First-principles data

stishovite (SiO2) (P42/mnm) by LDA => calculated VBM–CBM gap 5.67 eV; vs experiment: optical gap 8.75 eV (single crystal, 290 K, optical absorption threshold)
body-centered cubic V, at a pressure of 4 GPa by revPBE => calculated VBM–CBM gap 0.00 eV; vs experiment: V (Im-3m) at ambient pressure: band gap 0 eV (a metal, no gap)